DFT results

| formula | space group | functional | volume [Å³ per atom] | experimental value |
|---|---|---|---|---|
| wolframite-type magnesium molybdate | P2/c | DFT-r2SCAN | 10.9 | MgMoO4 (C2/m): volume = 13.23 Å³/atom (293 K, diffraction) |
| Al1 Cu1 Rh2 | Fm-3m | DFT-PBEsol | 12.8 | - |